{"compound": "A15 Nb3Sb", "system": "ε_[001] = -0.8%, uniaxial", "experiment": "unstrained Nb3Sb (Pm-3n): volume = 18.24 Å³/atom (diffraction)", "method": "GGA-PBE", "volume [Å³ per atom]": 18.4}
{"compound": "VNb5N6", "space_group": "P-6m2", "system": "(11-20) in-plane biaxial strain of -2%", "method": "GGA-PBE", "density of states within about 0.4 eV of the Fermi level [states/eV per atom]": 0.278, "energy relative to the unstrained cell [meV/atom]": 17.86, "mean in-plane stress, positive in tension [GPa]": -13.89}
{"compound": "Tl2ClI", "space_group": "R-3m", "system": "same cell size and shape as K2ClI", "method": "MACE-MPA-0 (machine-learned potential)", "lowest optical phonon at the zone centre (negative if imaginary) [cm⁻¹]": 28.21}
{"compound": "Ga3AlB2N6", "space_group": "Cm", "system": "pressurized to 4 GPa", "method": "GGA-PBEsol", "hole mass (harmonic mean over directions) [m_e]": 0.685}
{"compound": "ferroelectric LiNbO3", "space_group": "R3c", "system": "+1% uniaxial strain along [11-20]", "experiment": "unstrained LiNbO3 (R3c): a = 5.148, c = 13.863 Å (297 K), density = 4.64 g/cm³ (298 K)", "method": "GGA-PBEsol", "lattice constant a [Å]": 5.137, "lattice constant c [Å]": 13.78, "density [g/cm³]": 4.647, "mean distance to the nearest neighbour [Å]": 1.918, "shortest distance from Nb to its first shell of neighbours [Å]": 1.880, "longest distance from Nb to its first shell of neighbours [Å]": 2.124}
{"compound": "Ta2Ti3Si", "space_group": "P63/mmc", "system": "on the lattice of Ta2V3Si", "method": "GGA-PBEsol", "density of states within about 0.4 eV of the Fermi level [states/eV per atom]": 1.089}
{"compound": "alpha-gallium phosphate", "experiment": "band gap = 7.1 eV", "method": "GLLB-SC", "calculated band gap [eV]": 7.65}
{"compound": "L12 TiZn3", "space_group": "Pm-3m", "system": "+1% uniaxial strain along [110]", "method": "LDA", "density of states within about 0.2 eV of the Fermi level [states/eV per atom]": 0.743, "mean Fermi velocity [10⁵ m/s]": 3.563, "energy relative to the unstrained cell [meV/atom]": 0.237, "uniaxial stress, positive in tension [GPa]": 0.711}